Calculated properties

Calculations on 3R-molybdenum diselenide (R3m) (-0.5% biaxial strain in the (0001) plane) with rev-vdW-DF2 yield a lattice constant a of 3.290 Å, a lattice constant c of 19.52 Å, a density of 6.910 g/cm³, a mean distance to the nearest neighbour of 2.536 Å, a shortest distance from Se to its first shell of neighbours of 2.536 Å and a longest distance from Se to its first shell of neighbours of 2.537 Å. Experimentally, unstrained MoSe2 (2H, P63/mmc) has a density of 6.9 g/cm³. Experimentally, unstrained MoSe2 (3-layer polytype, R3m) has a = 3.292, c = 19.392 Å (powder). With PBE, we obtain for HfTaC2 (R-3m) a volume of 12 Å³ per atom. Calculations on ScGa₃O₆ (P3̄m1) with PBE yield an electron effective mass of 0.28 electron masses. Calculations on W3MoTeSe7 (Pm) (+3% biaxial strain in the (001) plane, other dimensions held) with PBE+D3(BJ) yield a mean distance to the nearest neighbour of 2.576 Å, a shortest distance from Se to its first shell of neighbours of 2.516 Å and a longest distance from Se to its first shell of neighbours of 2.728 Å. With PBE, we obtain for NiAu (P4/mmm) (spins alternating (100) planes) a largest spin moment on one atom of 0.000 μB and an energy relative to the ferromagnetic start of 0.52 meV per Ni atom. With PBEsol, we obtain for SrFeCO₂ (P4/mmm) (-2.4% biaxial strain in the (100) plane) a density of states within about 0.2 eV of the Fermi level of 0.388 states/eV per atom, a spin polarisation near the Fermi level of -11.85 %, a largest spin moment on one atom of 1.811 μB and a mean in-plane stress, positive in tension of -8.317 GPa. With r2SCAN, we obtain for TiSi2O6 (C222) (at 3 GPa) a computed smallest direct gap of 4.888 eV. Calculations on Sr2HfSnO6 (P4/mmm) (at 2 GPa) with PBE yield a hole mass (harmonic mean over directions) of 1.276 m_e.